According to GGA-PBEsol, BiSb3O2S4 (Cm, #8) has a V/N of 21.4 Å³ per atom.
According to GGA-PBEsol, URe3O12 (Im-3m) has a V/N of 14.3 Å³ per atom.
At the GGA-PBEsol level, Ta4Nb4Co (I4/mmm, #139) shows a V/N of 16.8 Å³ per atom.
According to PET-OMat-S (machine-learned potential), Mn3Co2 (C2/c) has a V/N of 10.5 Å³ per atom.
At the r²SCAN+rVV10 level, Ba2SrSn2Sb4 (C2/m, #12) shows a V/N of 35.2 Å³ per atom.
According to GGA-PBEsol, Y7Pd2S2 (Imm2) has a V/N of 23.5 Å³ per atom.
At the SCAN level, SrPb3 (Pm-3m) shows a V/N of 30.9 Å³ per atom. In experiments on SrPb3 (P4/mmm), the volume is 30.84 Å³/atom (diffraction).
At the DFT-LDA level, Mo4Se3Te5 (Cm, #8) shows a V/N of 22.4 Å³ per atom.
At the PET-MAD-S 1.6+D3(BJ) (machine-learned potential) level, GeTe2 (germanium ditelluride) (P4_12_12, #92) shows a V/N of 33.0 Å³ per atom.
According to r²SCAN, La2Pd5PtGa (Cm) has a V/N of 19.1 Å³ per atom.
At the GGA-PBEsol level, CaMgS2 (Cmcm, #63) shows a V/N of 21.8 Å³ per atom.
According to PET-OMat-S (machine-learned potential), DyRuAsO (P4/nmm, #129) has a V/N of 16.5 Å³ per atom. In experiments on DyRuAsO (P4/nmm), the volume is 16.20 Å³/atom (295 K, diffraction).
At the r²SCAN level, La2Ni3Ge (P-6m2) shows a V/N of 20.1 Å³ per atom.
At the GGA-PBEsol level, GeSe2 (P41212) shows a V/N of 26.2 Å³ per atom.
According to MACE-MPA-0 (machine-learned potential), AuRhGeS4 (Imma) has a V/N of 19.3 Å³ per atom.
According to EAM (force field), NiAg2Al5 (R3m, #160) has a V/N of 16.1 Å³ per atom.
According to PET-OMAD-S (machine-learned potential), TiTaW4 (Cmmm) has a V/N of 16.0 Å³ per atom.
According to r²SCAN, Ta4CoIr3Ge4 (R3m, #160) has a V/N of 18.1 Å³ per atom.
According to r²SCAN+rVV10, SrMg2CrN4 (Pmn2_1, #31) has a V/N of 13.5 Å³ per atom.
According to GAM, V2Pd (P4/nmm, #129) has a V/N of 14.3 Å³ per atom.
According to GGA-PBEsol, Ni4CuAg2 (Cmcm, #63) has a V/N of 12.3 Å³ per atom.
At the PET-OMat-S (machine-learned potential) level, LaIr4Ge6 (I-42m, #121) shows a V/N of 18.6 Å³ per atom.
According to GGA-PBEsol, TiCu3 (Pm-3m) has a V/N of 12.8 Å³ per atom.
At the PET-MAD-S 1.6 (machine-learned potential) level, BaBF5 (Pmn2_1, #31) shows a V/N of 13.5 Å³ per atom.